DFT results

Mg2CdBN3 in P63/mmc by mTASK => computed smallest direct gap 0.933 eV
Ti5VNiPd in Pmm2, +4.5% biaxial (100) strain at constant perpendicular cell length by GGA-PBEsol (remark: doubtful: two programs disagree under PBEsol) => energy relative to the unstrained cell 60.99 meV/atom
AgGa7 in Fm-3m by HSE12 => volume 18.1 Å³ per atom
ordered CaTe0.2Se0.8 in Immm by r²SCAN => hole mass (harmonic mean over directions) 0.448 m_e
V2Pd in Fd-3m by rSCAN (remark: doubtful: it includes the strain energy of another functional's geometry) => energy relative to the P4/nmm structure 145.6 meV/atom
hexagonal Fe3Sn, (0001) biaxial strain, ε = +1.2% by GGA-PBEsol => density of states within about 0.2 eV of the Fermi level 0.655 states/eV per atom, spin polarisation near the Fermi level -0.99 %, largest spin moment on one atom 2.275 μB, energy relative to the unstrained cell 2.575 meV/atom, mean in-plane stress, positive in tension 2.476 GPa [expt.: unstrained Fe3Sn (P63/mmc): ordered moment 2.27 μB (single crystal, for Fe, 2 K, SQUID saturation magnetisation per Fe)]
Pr2Fe3CuB4 in C222 by GGA-PBEsol => energy of formation -0.35 eV per atom
LaScCu2O2Te2 in P4mm by r²SCAN => computed band gap 0.53 eV